How well do first-principles methods describe Ag2In2SiSe6 (Cc)?

Density. Experiment gives 5.5941 g/cm³ (monoclinic, calculated from X-ray cell). Calculations give 5.58 g/cm³ with r²SCAN+rVV10.

Band gap. In the lab it is 1.68 eV (optical gap, single crystal, 300 K), 1.76 eV (100 K, optical absorption edge) and 1.72 eV (optical gap, single crystal, 200 K). Calculations give 1.81 eV with DD-RSH-CAM with spin-orbit coupling, 1.57 eV with G0W0 with spin-orbit coupling, 1.42 eV with HSE06 hybrid DFT and 0.85 eV with r²SCAN+rVV10.